Computed values

ordered GaTe$_{0.5}$S$_{0.5}$ (Fmmm, #69) (at p = 4.5 GPa) was studied in r2SCAN meta-GGA, where its volume equals 22.6 Å³/atom.
Cs$_2$CuGaI$_6$ (Fm$\bar{3}$m, #225) was studied in DFT (PBE), where its volume equals 38.8 Å³/atom.
NaInBr$_4$ (P3m1, #156) was studied in PBE+D3(BJ) (remark: doubtful: the gap is so narrow that the bands may be crossed or inverted), where its computed smallest direct gap equals 0.129 eV.
SrAl$_2$TiO$_6$ (R32, #155) (at p = 6 GPa) was studied in PBE0, where its computed smallest direct gap equals 4.021 eV.
BaCaCd$_2$O$_4$ (P4/mmm, #123) (using the SrCaCd$_2$O$_4$ cell parameters) was studied in DFT (PBE), where its density of states within about 0.2 eV of the Fermi level equals 0.097 states/eV per atom.
Within PET-OMAD-S+D3(BJ) (machine-learned potential), AlB$_5$N$_6$ (P$\bar{6}$2m, #189) (+4.5% isotropic strain within the (0001) plane) is found to have an energy relative to the unstrained cell of 105.2 meV/atom and a mean in-plane stress, positive in tension of 36.69 GPa.
Within HSEsol+SOC, In2AsP (P-4m2) (-2.4% biaxial strain in the (001) plane) is found to have a computed band gap of 0.75 eV.
Within DFT (PBE), KCuBrI (R3m, #160) (at p = 1.5 GPa) is found to have a lattice constant a of 4.345 Å, a density of 4.367 g/cm³, a mean distance to the nearest neighbour of 2.890 Å and a mean distance from the Cu site to its 6 nearest neighbours of 2.924 Å.
WMoO2S2 (P-6m2) was studied in PBE+D3(BJ), where its density of states within about 0.2 eV of the Fermi level equals 0.115 states/eV per atom.
PdFeCoNi (Pmmm, #47) was studied in DFT (PBE), where its volume equals 12.4 Å³/atom.
Within SevenNet-l3i5 (machine-learned potential), Hf2GeSiO8 (I-4) is found to have a volume of 10.2 Å³/atom.
Ba$_2$CaMn$_3$O$_6$ (Fmmm, #69) was studied in PBE+U, where its largest spin moment on one atom equals 4.450 μB.
ordered Ca$_{0.5}$Ba$_{0.5}$H$_2$ (P$\bar{6}$m2, #187) was studied in DFT (PBEsol) (remark: doubtful: it includes the strain energy of another functional's geometry), where its formation energy equals -0.59 eV/atom.
B1 LaAs (-1% isotropic strain within the (001) plane) was studied in DFT (PBE), where its computed band gap equals 0.00 eV.
Within r2SCAN meta-GGA, calcite-type VBO$_3$ (spin-paired calculation) is found to have a computed band gap of 0.00 eV.
SnBrI (P3m1, #156) was studied in DFT-LDA, where its bulk modulus equals 19 GPa.
Within PBE0@PBE, BAl$_2$As$_3$ (P3m1, #156) is found to have a computed band gap of 1.83 eV.
Within HSE06@PBE, MgZn3O4 (I-42m) (-3% biaxial strain in the (100) plane) is found to have a computed smallest direct gap of 2.988 eV. Experimentally, Mg0.25Zn0.75O (alloy, wurtzite, P63mc) has a band gap of 3.8 eV (film, 300 K, optical absorption).
Within PET-OMAD-S (machine-learned potential), Pb4SiGe5 (Imm2) is found to have a volume of 29.3 Å³/atom.
Within DFT-LDA, the Ru-Pt-Cu-Al compound RuPtCu2Al8 (No. 21) is found to have a density of states within about 0.4 eV of the Fermi level of 0.422 states/eV per atom.
ZrGeO$_4$ (Cmmm, #65) was studied in DFT-LDA, where its mean electron effective mass equals 0.36 m_e.
KSr$_2$AsI$_2$ (P$\bar{6}$m2, #187) was studied in DFT (PBEsol), where its computed smallest direct gap equals 0.976 eV.
Within DFT (PBE), ordered Hf$_{0.5}$Zr$_{0.5}$O$_2$ (P$\bar{4}$m2, #115) is found to have a volume of 11.4 Å³/atom.
Within DFT (PBEsol), Co3Au3Sn2 (R-3m) is found to have a volume of 16.4 Å³/atom.